DFT results

Task: estimate the r2SCAN result for MnZrO3 (R-3, #148).
Answer: calculated smallest direct gap 2.972 eV

Task: estimate the PET-OMAD-S (machine-learned potential) result for Ta2S5 (C2/m, #12) (remark: doubtful: it relaxed to a cell whose proportions differ from the given one's by over 8%).
Answer: lowest optical phonon at the zone centre (negative if imaginary) -58.74 cm⁻¹

Q: What does PBEsol give for MgLu2Al (Fm-3m, #225)?
A: The lowest optical phonon at the zone centre (negative if imaginary) is 106.4 cm⁻¹.

Task: estimate the PBEsol result for ordered Sn0.2Si0.8C (R3m, #160) (ε_biax = +1.2% in the (11-20) plane).
Answer: calculated band gap 0.58 eV

Q: What does LAK give for Be3PBi (Pmm2, #25) (remark: doubtful: it includes the strain energy of another functional's geometry)?
A: The formation energy is 0.30 eV/atom.

Task: estimate the PBE result for a sheet of VGe2As (in-plane strain: -0.5%, biaxial).
Answer: work function 4.42 eV

Q: What does PBEsol give for Pt2PdSi (P2_1/m, #11) (constrained to the Pt2GeSi lattice)?
A: The mean distance to the nearest neighbour is 2.449 Å and the mean distance from the Pd site to its 8 nearest neighbours is 2.712 Å.

Q: What does PBE give for Ni3Cu3Sn2 (Pmm2, #25) (uniaxial [001] strain of -0.5%)?
A: The calculated band gap is 0.00 eV.

Task: estimate the PBEsol result for FeZnO2 (C2/m, #12) (remark: not the ground state).
Answer: mean distance from the Zn site to its 6 nearest neighbours 2.129 Å

Task: estimate the PBEsol result for SrSc2HfO6 (Imm2, #44) (ε_biax = -1.5% in the (001) plane).
Answer: calculated band gap 3.86 eV

Q: What does RPBE give for layered lithium niobite (+1% biaxial strain in (0001), no Poisson relaxation)?
A: The calculated smallest direct gap is 1.597 eV.

Task: estimate the PBEsol result for ZrMo3N4 (P-6m2, #187) (P3m1 site ordering, fraction of unlike pairs = 6%).
Answer: formation energy -0.78 eV/atom

Task: estimate the r2SCAN result for ZnReS4 (P2/m, #10).
Answer: calculated band gap 0.00 eV

Task: estimate the PET-OMat-S (machine-learned potential) result for Co4InBi (P-6m2, #187).
Answer: volume 14.6 Å³/atom

Task: estimate the AM05 result for CaMgAsI (Pmm2) (+3% biaxial strain in the (001) plane).
Answer: volume 37.0 Å³/atom

Q: What does PBE give for MnFeNi6 (P4/mmm) (+0.8% biaxial strain in the (001) plane)?
A: The strain normal to the (001) plane is -0.886 %.

Task: estimate the SevenNet-0 (machine-learned potential) result for Mn6AlSnC2 (P4/mmm, #123) (remark: without LO-TO splitting).
Answer: highest zone-center phonon frequency 620 cm-1

Q: What does PBE give for InScO3 (R32, #155)?
A: The shear modulus (Hill average) is 67.11 GPa, the Young's modulus (Hill average) is 177.1 GPa, the elastic constant C11 is 274.1 GPa, the elastic constant C12 is 139.3 GPa and the elastic constant C13 is 108.2 GPa.

Task: estimate the GW (G₀W₀@PBE) result for SnGeSeTe (Pmn2_1, #31).
Answer: calculated smallest direct gap 0.776 eV

Task: estimate the revPBE result for Li2TiTeO6 (Pmm2, #25).
Answer: density of states within about 0.2 eV of the Fermi level 0.082 states/eV per atom

Task: estimate the PBEsol result for Mg2ZnO3 (P-3m1, #164) (ε_biax = -1.6% in the (0001) plane).
Answer: lattice constant a 2.949 Å, lattice constant c 7.371 Å, density 4.847 g/cm³, mean distance to the nearest neighbour 2.089 Å, shortest distance from Zn to its first shell of neighbours 2.125 Å and longest distance from Zn to its first shell of neighbours 2.125 Å

Task: estimate the PET-OMat-S (machine-learned potential) result for Ag5NiSn2 (Pmm2, #25) (uniaxial [100] strain of +1%).
Answer: energy relative to the unstrained cell 0.355 meV/atom and uniaxial stress, positive in tension 0.618 GPa

As measured, unstrained MoN (P63mc) has a volume of 10.01 Å³/atom (diffraction).
Q: What does r2SCAN give for delta-molybdenum mononitride (P6_3mc, #186) (uniaxial [1-100] strain of -2%)?
A: The volume is 10.0 Å³/atom.

Task: estimate the PBEsol result for Cu2PbTiO4 (I-4m2, #119) (at 10 gigapascals).
Answer: volume 11.8 Å³/atom